Computed values

When In6PAs5 (P3m1) is calculated with SevenNet-l3i5 (machine-learned potential), the mean atomic volume is 29.1 A^3/atom.
We ran DFT (PBE) on Zr3CN2 (Immm) and found that its mean atomic volume is 12.5 A^3/atom.
When cubic ordered Al$_{0.75}$In$_{0.25}$As (P$\bar{4}$3m, cubic) is calculated with PBE+D3, the mean atomic volume is 24.4 A^3/atom.
When monoclinic ordered Si$_{0.5}$Ge$_{0.375}$Sn$_{0.125}$ (Pm, monoclinic) (ε$_{biax}$ = +0.75% in the (100) plane) is calculated with GFN1-xTB (tight binding), the mean atomic volume is 24.0 A^3/atom.
When Bh-ordered CoPt is calculated with MACE-MPA-0 (machine-learned potential), the mean atomic volume is 13.7 A^3/atom. In the lab, CoPt (P4/mmm) shows a volume of 13.34 Å³/atom (diffraction).
When cubic BiRbTl$_2$ (Fm$\bar{3}$m, cubic) is calculated with DFT (PBE), the mean atomic volume is 35.6 A^3/atom.
We ran PET-OMAD-S (machine-learned potential) on B2NAs (P3m1) and found that its mean atomic volume is 9.7 A^3/atom.
When monoclinic CdSnO$_3$ (cadmium metastannate) (C2/m, monoclinic) (ε$_{biax}$ = +1.6% in the (100) plane) is calculated with MACE-MPA-0 (machine-learned potential), the mean atomic volume is 14.4 A^3/atom.